According to r²SCAN, BaAgInSn₂ (space group I4̄m2, #119) has a mean atomic volume of 29.1 Å3/atom.

At the r²SCAN level, LaBeH₅ (space group Imm2, #44) shows a mean atomic volume of 8.6 Å3/atom.

According to r2SCAN+rVV10, PbSnS3 (space group Pnma) has a mean atomic volume of 23.5 Å3/atom.

According to r²SCAN, Dy₆CrSi₂S₁₄ (space group P1, #1) has a mean atomic volume of 20.6 Å3/atom.

At the r²SCAN level, Na₃Am₂(BO₃)₃ (space group Amm2, #38) shows a mean atomic volume of 11.9 Å3/atom.

At the r²SCAN level, In3Se2S2 (space group C2/m) shows a mean atomic volume of 24.0 Å3/atom.

In experiments on Rb3(B12H12)I (R-3m), the volume is 12.90 Å³/atom (diffraction). According to r²SCAN, Rb₃(B₁₂H₁₂)I (space group R3̄m, #166) has a mean atomic volume of 12.8 Å3/atom.

According to r²SCAN, ZrTi4Ir5 (space group P4/mmm) has a mean atomic volume of 15.4 Å3/atom.

At the r2SCAN+rVV10 level, C17H13N (space group C2/c) shows a mean atomic volume of 9.5 Å3/atom.

Measurements on Sr2CaMoO6 (P21/c) find a volume of 13.79 Å³/atom (diffraction). At the r²SCAN level, Sr₂CaMoO₆ (space group C2/m, #12) shows a mean atomic volume of 13.8 Å3/atom.

According to r²SCAN, La₆Co₂In (space group Immm, #71) has a mean atomic volume of 29.2 Å3/atom.

At the r2SCAN+rVV10 level, VHTe₂ (space group R3m, #160) shows a mean atomic volume of 18.8 Å3/atom.